DFT results

formula & symmetry & system & theory & remark & result & expt. \\
\hline
AgO$_{2}$ (silver oxide) & Cmcm & - & DFT (PBE) & - & N(E) within ~0.2 eV of E$_{F}$ 0.686 states/eV per atom & - \\
Ga$_{2}$AlP$_{3}$ (gallium aluminum phosphide) & P3m1 & (0001) in-plane biaxial strain of -1.2% & GFN1-xTB (tight binding) & - & minimum optical phonon frequency ω$_{min}$ at the Γ point (imaginary modes negative) 45.84 cm-1 & - \\
B1 indium nitride & - & - & SCAN & - & volume 13 Å³/atom & InN (P63mc): volume 15.39 Å³/atom (diffraction) \\
stannite copper manganese tin sulfide & - & (001) in-plane biaxial strain of +1.5% & DFT (PBEsol) & - & lattice parameter a 5.496 Å; c lattice constant 10.46 Å; ρ$_{calc}$ 4.507 g/cc; average nearest-neighbor distance 2.313 Å; distance from tin to the closest atom in its first coordination shell 2.464 Å; longest Sn–neighbour distance in the first coordination sphere 2.464 Å & unstrained Cu2MnSnS4 (tetragonal, I-42m): a = 5.548 Å, density 4.343 g/cm³ (X-ray density) \\
Ta2ScLaS8 & Cm & - & r2SCAN meta-GGA & doubtful & average electron effective mass 0.74 m₀ & - \\
MnZnO$_{3}$ (manganese zinc oxide) & R32 & (0001) in-plane biaxial strain of +3% & DFT (PBEsol) & - & net magnetization 0.0 μ_B/atom & - \\
VOS & Cmmm & - & DFT (PBE) & - & volume 13 Å³/atom & - \\
In$_{3}$Sn intermetallic & I4/mmm & - & AM05 & doubtful: it includes the strain energy of another functional's geometry & enthalpy of formation 0.0 eV/atom & - \\
AlGaBN$_{3}$ & P3m1 & pressure: 1.5 GPa & GLLB-SC & - & average electron effective mass 0.36 m₀ & - \\
MgCdS2O8 & Amm2 & - & PBEsol+D3(BJ) & - & enthalpy of formation -1.7 eV/atom & - \\
MgCd$_{5}$S$_{6}$ (magnesium cadmium sulfide) & P3m1 & - & DFT (PBEsol) & - & calculated band-gap energy 1.3 eV & - \\
HfNb4N5 & Immm & - & revPBE & doubtful: it includes the strain energy of another functional's geometry & enthalpy of formation -1.0 eV/atom & - \\
Ge$_{2}$As$_{2}$Te$_{5}$ & P-3m1 & (0001) in-plane biaxial strain of +2.4% & rev-vdW-DF2 & - & volume 28 Å³/atom & - \\
ordered SrHf$_{0.5}$Ti$_{0.5}$O$_{3}$ & Pmm2 & - & DFT (PBE) & - & minimum optical phonon frequency ω$_{min}$ at the Γ point (imaginary modes negative) -171.1 cm-1; one-third of the trace of the high-frequency dielectric tensor 4.919 & - \\
PbSc$_{2}$TiO$_{6}$ (lead scandium titanium oxide) & R32 & - & rVV10 & - & volume 13 Å³/atom & - \\
ordered In$_{0.5}$Ga$_{0.5}$Sb & P3m1 & (10-10) in-plane biaxial strain of -1% & PET-MAD-S 1.6 (machine-learned potential) & - & volume 32 Å³/atom & - \\
ordered InTe$_{0.5}$Se$_{0.375}$S$_{0.125}$ & - & ultrathin sheet, in-plane ε$_{xx}$ = ε$_{yy}$ = +1.5% & DFT (PBEsol) & - & directionally averaged hole effective mass (harmonic mean) 0.224 m₀; elastic strain energy 3.057 meV/atom; average in-plane stress σ$_{2D}$ (+ tensile, − compressive) 0.880 N/m & - \\
wurtzite HgS & P63mc & started as wurtzite & WC & doubtful: it includes the strain energy of another functional's geometry & E − E(P63mc, form 1) 0.47 meV/atom & - \\
TaWMo2C4 & P-6m2 & -3% uniaxial strain along [1-100] & AM05 & - & N(E) within ~0.2 eV of E$_{F}$ 0.301 states/eV per atom & - \\
Zr$_{10}$Pb$_{7}$ intermetallic & P-31m & - & PET-OMat-S (machine-learned potential) & without LO-TO splitting & highest-frequency Γ mode without LO–TO splitting 213 cm-1 & - \\
cobalt monosilicide & P6$_{3}$/mmc & - & PET-OMat-S (machine-learned potential) & - & volume 12 Å³/atom & - \\
GeGa$_{2}$Sb$_{2}$Te$_{7}$ & P3m1 & - & rev-vdW-DF2 & - & ρ$_{calc}$ 6.369 g/cc; average nearest-neighbor distance 2.922 Å; lattice parameter a 4.193 Å; c lattice constant 23.10 Å; average nearest-neighbor distance at the 6-coordinate Ga site 2.920 Å & - \\
ordered Zn$_{0.5}$Cd$_{0.5}$Te & P-4m2 & +3.6% biaxial (001) strain at constant perpendicular cell length & DFT-LDA & - & average nearest-neighbor distance 2.709 Å; distance from tellurium to the closest atom in its first coordination shell 2.675 Å; longest Te–neighbour distance in the first coordination sphere 2.810 Å & - \\
ordered InAs$_{0.5}$Sb$_{0.5}$ & P-4m2 & - & PET-OMat-S (machine-learned potential) & - & volume 33 Å³/atom & - \\